PBE+U predicts that NaLaZrTiO6 in P2/m, monoclinic has a volume of 12.9 Å³/atom.

PBE+D3(BJ) predicts that WSeTe in P-6m2, hexagonal has an energy of formation of -0.30 eV/atom.

PET-MAD-S 1.6 (machine-learned potential) predicts that Ru7Pt3 in Amm2, orthorhombic (-2.4% uniaxial strain along [001]) has a volume of 13.9 Å³/atom.

DFT (r2SCAN) predicts that CuBiVO4 in P4_322, tetragonal has a largest spin moment on one atom of 0.990 μB.

HSE06@PBE gives Mg3CdZn2O6 in Cm, monoclinic (-1.2% biaxial strain in the (001) plane) a calculated smallest direct gap of 3.138 eV.

DFT (PBEsol) gives Ni3Fe3Sn2 in P-6m2, hexagonal a net moment of 0.89 μB/atom.

Experiment gives AgCl (Fm-3m) a band gap of 3.0 eV. DFT (r2SCAN) gives rocksalt AgCl (started as P21/m) a calculated band gap of 1.48 eV.

DFT (PBEsol) gives HfSnO4 in P-4m2, tetragonal a hole mass (harmonic mean over directions) of 1.744 m_e.

MEAM (force field) gives MnFeNi6 in P4/mmm, tetragonal (+3% uniaxial strain along [001]) a volume of 11.4 Å³/atom.

vdW-DF2 predicts that Ru2PtNi in P-6m2, hexagonal has an energy of formation of 0.15 eV/atom.

DFT (PBE) predicts that ZrTiGe2Si2 in F222, orthorhombic has a volume of 16.4 Å³/atom.

PET-OMAD-S (machine-learned potential) predicts that YSc3Al3N7 in R3m, rhombohedral has a bulk modulus of 208 GPa.

DFT (PBEsol) predicts that Ga3AlO6 in Cm (-1% uniaxial strain along [010]) has a hole mass (harmonic mean over directions) of 3.140 m_e, an energy relative to the unstrained cell of 0.999 meV/atom and a uniaxial stress, positive in tension of -2.915 GPa.

DFT (r2SCAN) predicts that BaNiS2 in P4/nmm has a density of states within about 0.2 eV of the Fermi level of 0.396 states/eV per atom.

DFT (PBE) gives BaSrPd4As4 in C2/m, monoclinic a volume of 21.1 Å³/atom.

Experimentally, WS2 (single-layer 2H, P63/mmc) has a hole mass of 0.45 m_e (monolayer, doped, 85 K, ARPES). MS2 gives WS2 in P6_3/mmc, hexagonal a hole mass (harmonic mean over directions) of 0.617 m_e.